- Al2 Lu1 Si2 (P-3m1, no. 164): PET-OMat-S (machine-learned potential) (remark: without LO-TO splitting) top zone-centre optical mode 371 cm⁻¹
- Al9 Mo1 Nb2 (Fmmm, no. 69): PET-MAD-S 1.6 (machine-learned potential) (remark: without LO-TO splitting) top zone-centre optical mode 389 cm⁻¹
- Co1 Pt8 (I4/mmm, no. 139), +1.5% biaxial strain parallel to (001), zero out-of-plane strain: SevenNet-0 (machine-learned potential) (remark: without LO-TO splitting) top zone-centre optical mode 127 cm⁻¹
- orthorhombic potassium niobate, (010) in-plane biaxial strain of +0.8%: r²SCAN+D3(BJ)-ATM (remark: without LO-TO splitting) top zone-centre optical mode 602 cm⁻¹; vs expt.: unstrained KNbO3 (orthorhombic perovskite, Amm2): highest zone-centre phonon = 600 cm⁻¹ (ceramic, 300 K, Raman)